According to Tersoff (force field), ordered Ge0.125Si0.875 in Amm2, No. 38 (-1% biaxial strain in the (100) plane) has a strain energy of 2.538 meV per atom and an average in-plane stress (tensile positive) of -2.026 GPa.
According to DFT-PBE, SnSrHf2O6 in Amm2, No. 38 (remark: doubtful) has an average electron effective mass of 1.02 m0.
According to DFT-r2SCAN, ScAlO3 in Cm, No. 8 (on the lattice of InAlO3) has an average nearest-neighbor distance of 1.915 Å and an average distance from the Sc site to its first coordination shell of 2.108 Å.
According to PET-OMat-S (machine-learned potential), LiPtIn2 in Fm-3m, No. 225 has a longitudinal wave velocity of the polycrystalline aggregate of 3.537 km/s, a shear sound speed (polycrystalline) of 1.737 km/s and a Debye temperature from elastic constants of 221.4 K.
At the r2SCAN+rVV10 level, TiW3 in P2/m, No. 10 shows a volume per atom of 15.7 Å³/atom.
At the DFT-r2SCAN level, C14 ZrMn2 shows a magnetization M of 0.69 μB per atom.
At the MACE-MPA-0+D3(BJ) (machine-learned potential) level, KLaHf2O6 in I-42m, No. 121 shows a lowest zone-centre optic mode frequency (negative when imaginary) of -94.12 cm-1.
At the MACE-MPA-0 (machine-learned potential) level, KBiTe2 in R-3m shows a lowest zone-centre optic mode frequency (negative when imaginary) of 63.71 cm-1.
According to DFT-PBEsol, Ta4C3N in Fmm2, No. 42 (+3.38% shear strain between [100] and [010]) has an electronic DOS g(EF) of 0.612 states/eV per atom, a strain energy of 5.294 meV per atom and a shear stress component of 4.506 GPa.
According to DFT (LDA), ordered Mg0.5Cd0.5Te in R3m, No. 160 has a volume per atom of 32.7 Å³/atom.
At the DFT-PBEsol level, CrV4N5 in R-3m, No. 166 (at 8 GPa) shows a volume per atom of 8.3 Å³/atom.
According to optB88-vdW, ordered W0.5Mo0.5GeSi in Cm, No. 8 has a DOS near EF (about ±0.2 eV) of 0.140 states/eV per atom.
According to PBE+U, LiNi2PbF9 in C2/c has an E_form of -2.30 eV atom⁻¹.
At the DFT-PBE level, Hf2ZrC3 in Cmcm, No. 63 shows an E_form of -0.98 eV atom⁻¹.
At the WC level, ScAlAs2 in P3m1, No. 156 shows a calculated smallest direct gap of 1.597 eV.
At the DFT-PBE level, Ge3Sn in P-3m1 (+0.8% biaxial strain in the (0001) plane) shows a strain energy of 1.151 meV per atom and an average in-plane stress (tensile positive) of 0.890 GPa.
According to WC+SOC, α-WC has a DOS near EF (about ±0.2 eV) of 0.153 states/eV per atom and an avg. Fermi velocity vF of 4.941 10⁵ m/s.
At the DFT-r2SCAN level, Zr8Al4CN3 in P-3m1, No. 164 shows an E_form of -1.12 eV atom⁻¹.
At the GFN1-xTB (tight binding) level, MoSSe in P3m1, No. 156 (remark: doubtful: it relaxed to a cell whose proportions differ from the given one's by over 8%) shows a volume per atom of 19.0 Å³/atom.
At the DFT-PBEsol level, cubic CsPbBr3 in Pm-3m (+3% shear strain between [110] and [001]) shows an orientationally averaged effective hole mass (harmonic average) of 0.137 m0, a strain energy of 0.445 meV per atom and a shear stress component of 0.118 GPa. Experiment gives unstrained CsPbBr3 (Pnma) a hole mass of 0.26 m_e (angle-resolved photoelectron spectroscopy).
At the DFT (LDA) level, LiCuO in Cmme, No. 67 (remark: doubtful: it includes the strain energy of another functional's geometry) shows an E_form of -1.16 eV atom⁻¹. As measured, LiCuO (I4/mmm) has a formation enthalpy of -391.1 kJ/mol (powder, 298 K, HCl solution calorimetry at room temperature).
According to SCAN, WS3 in P4/nmm, No. 129 (at 4 GPa) has a calculated VBM–CBM gap of 0.00 eV.
According to HSE03, TiSiC2 in P63mc, No. 186 has a calculated VBM–CBM gap of 1.51 eV.
According to DFT-PBEsol, LiNbO2 in P63/mmc (+1% biaxial strain in the (11-20) plane) has a strain energy of 1.764 meV per atom and an average in-plane stress (tensile positive) of 3.473 GPa.
At the MS2 level, cubic CsPbCl3 shows an average electron effective mass of 0.28 m0.
At the DFT-PBEsol level, Cu2InGaO4 in P-3m1 (+2.25% shear strain between [1-100] and [0001]) (remark: without LO-TO splitting) shows a highest Γ-point phonon frequency of 724 cm-1.
At the DFT-PBEsol level, InAl3N4 in P3m1 (at 10 GPa) shows a dilatation ΔV/V of -4.903 %.
According to DFT-PBE, o-HfO2 in Pca21, No. 29 has an average electron effective mass of 2.01 m0.
At the DFT-PBE level, maldonite (Au2Bi) shows an E_form of -0.05 eV atom⁻¹.
According to PBE+D3(BJ), NbWS3Te in Pmm2, No. 25 has a DOS near EF (about ±0.4 eV) of 0.454 states/eV per atom.
At the MACE-MPA-0 (machine-learned potential) level, HfSnS4 in P-4m2, No. 115 (at 1.5 GPa) shows a volume per atom of 21.4 Å³/atom.
At the SevenNet-l3i5 (machine-learned potential) level, ordered Hf0.5Zr0.5Si in Pmc21, No. 26 (+1.6% biaxial strain in the (010) plane, other dimensions held) shows a strain energy of 8.645 meV per atom and an average in-plane stress (tensile positive) of 4.771 GPa.